Li2LuScTe4 in P-3m1
functional: HSE06 hybrid DFT
calculated least direct gap: 2.16 eV

Ag2O3 in Fdd2, no spin
functional: HSE06 hybrid DFT
calculated least direct gap: 2.12 eV
density: 6.90 g/cm³
experimental value: Ag2O3 (Fdd2): density 7.084 g/cm³

Ra2AcSbO6 in R3
functional: r2SCANh
calculated least direct gap: 4.58 eV
density: 8.09 g/cm³
energy above competing phases: 132 meV/atom

NaSnP in P63mc
functional: HSE06 hybrid DFT
calculated least direct gap: 1.74 eV

KLi3TiS4 in P-43m
functional: r2SCANh
calculated least direct gap: 4.05 eV
density: 1.72 g/cm³
energy above competing phases: 22 meV/atom

KBr in Pm-3m
functional: HSE06 hybrid DFT
calculated least direct gap: 5.63 eV
experimental value: KBr (Fm-3m): band gap 7.4 eV

Ag3PS4 in Pmn21
functional: HSE06 hybrid DFT
calculated least direct gap: 2.25 eV
experimental value: optical gap 2.43 eV (at room temperature, by diffuse reflectance)

LiI in P63/mmc
functional: HSE06 hybrid DFT
calculated least direct gap: 5.39 eV
experimental value: LiI (NaCl structure, Fm-3m): band gap 6.1 eV

Y4MgSe3S4 in Cm
functional: r2SCAN meta-GGA
calculated least direct gap: 1.83 eV

BeCO3 in I-4
functional: HSE06 hybrid DFT
calculated least direct gap: 8.01 eV

Ta3As2O10F in C2
functional: HSE06 hybrid DFT
calculated least direct gap: 4.30 eV

Ba2HfSnO6 in Fm-3m
functional: HSE06 hybrid DFT
calculated least direct gap: 5.83 eV

Sr2TeI2 in R-3m
functional: HSE06 hybrid DFT
calculated least direct gap: 4.13 eV

defect chalcopyrite MnGa2S4
functional: r2SCAN meta-GGA
calculated least direct gap: 2.60 eV
experimental value: band gap 3.47 eV (single crystal, in the basal plane, spectroscopic ellipsometry)

LiCuO2 in P21/c
functional: HSE06 hybrid DFT
calculated least direct gap: 2.40 eV

Rb2CuInI6 in R3
functional: HSE06 hybrid DFT
calculated least direct gap: 1.57 eV

ordered Na0.25Li0.75Cl in R-3m
functional: HSEsol
calculated least direct gap: 7.21 eV
density: 2.21 g/cm³
energy above competing phases: 12 meV/atom

Se3Br2 in C2/m
functional: HSE06 hybrid DFT
calculated least direct gap: 2.50 eV

ordered Li2ZrBr4.5Cl1.5 in P1
functional: HSE06 hybrid DFT
calculated least direct gap: 3.96 eV

Cs3RbI4 in Pm-3m
functional: HSE06 hybrid DFT
calculated least direct gap: 4.91 eV

RbPdCrF6 in Amm2
functional: r2SCAN+U
calculated least direct gap: 1.52 eV

ordered MgSe0.5S0.5 in I-42d
functional: HSEsol
calculated least direct gap: 3.89 eV
density: 2.75 g/cm³
energy above competing phases: 51 meV/atom

BiCdO3 in R3
functional: HSE06 hybrid DFT
calculated least direct gap: 2.18 eV

AgFe3Se5 in C2221
functional: HSE06 hybrid DFT
calculated least direct gap: 1.08 eV

AgF3 in C2221
functional: HSE06 hybrid DFT
calculated least direct gap: 1.52 eV

NaSbTeSe in R3m
functional: HSE06+D3
calculated least direct gap: 1.63 eV
density: 5.51 g/cm³
energy above competing phases: 11 meV/atom

BaGaSiH in P3m1
functional: HSE06 hybrid DFT
calculated least direct gap: 1.54 eV

LuThO2N in P3m1
functional: HSE06 hybrid DFT
calculated least direct gap: 4.84 eV
density: 10.37 g/cm³
energy above competing phases: 228 meV/atom

LiMnFe2O4 in P-1
functional: r2SCAN+U
calculated least direct gap: 0.46 eV

Mg(OH)2·3H2O in Cc
functional: r2SCAN+rVV10
calculated least direct gap: 4.69 eV

CaZr(BO3)2 in R-3c
functional: HSE06 hybrid DFT
calculated least direct gap: 6.31 eV

RbCuF2 in Pa-3, no spin
functional: r2SCAN meta-GGA
calculated least direct gap: 3.07 eV